Computed values

crystal  space group  system  theory  remark  mean atomic volume [Å³/atom]  experiment
Rh₄RuSi₅  Cmmm  -  PET-OMat-S (machine-learned potential)  -  13  -
AuFe  R-3m  -  PET-OMat-S (machine-learned potential)  -  15  -
Ag₃Au₂  P2/m  -  EAM (force field)  -  17  -
C₆H₁₂N₂S₄  P-1  pressurized to 2 GPa  HSE06+D3(BJ)  -  10  -
In₄GeP₂Te  I-42m  -  DFT (LDA)  -  28  -
SiO₂ (silica)  I4₁/amd  [100] axis strained uniaxially by -1%  BKS (force field)  -  20  unstrained SiO2 (P3121): volume 12.56 Å³/atom (diffraction)
Sn₂Ge₃Se₅  Immm  +3% equibiaxial strain in (001)  DFT-r2SCAN  -  25  -
GaInAg₄  Cmcm  -0.5% equibiaxial strain in (100)  DFT-PBEsol  -  17  -
CaAuZn  Pnma  -  PET-OMAD-S (machine-learned potential)  -  21  -
AlInTe₃  Pm-3m  -  LAK  -  33  -
MgNa₄Si₂Se₆  C2  [100] axis strained uniaxially by -3%  PET-OMat-S (machine-learned potential)  -  24  -
Cr₃Mo₂C₂  C2/m  [100] axis strained uniaxially by +1.2%  SevenNet-l3i5 (machine-learned potential)  -  11  -
CS₂ (carbon disulfide)  Cmce  +3% equibiaxial strain in (010)  rVV10  -  25  -
V₂Mo₂STe₇  P3m1  -  rev-vdW-DF2  -  24  -
SnKAs  P6₃mc  +1% equibiaxial strain in (10-10)  PET-MAD-S 1.6 (machine-learned potential)  -  32  unstrained SnKAs (P63mc): volume 31.21 Å³/atom (diffraction)
ZnBa₃Se₄  R-3c  [0001] axis strained uniaxially by +1.6%  SevenNet-0+D3(BJ) (machine-learned potential)  -  32  -
double perovskite barium manganese tungstate  -  -  DFT-PBEsol  not the ground state  13  -
MgAl2SnO6  P-3m1  -  HSE06+D3  -  11  -
CdAg₂SiS₂Se₂  C2  -  PET-MAD-S 1.6 (machine-learned potential)  -  24  -
Ni4AgSe8  F-43m  +0.8% uniaxial strain along [111]  DFT-PBEsol  -  20  -
MnCaF₆  P312  -  PBEsol+U  -  13  -
PbHgS₂  P-4m2  -  DFT (LDA)  -  29  -
Ta (tantalum)  R-3m  -  SevenNet-0 (machine-learned potential)  -  19  Ta (P-421m): volume 18.34 Å³/atom (diffraction)
Ti₃La₄O₁₂  R-3  +1.6% equibiaxial strain in (0001)  DFT-r2SCAN  -  13  unstrained Ti3La4O12 (R-3): volume 12.33 Å³/atom (diffraction)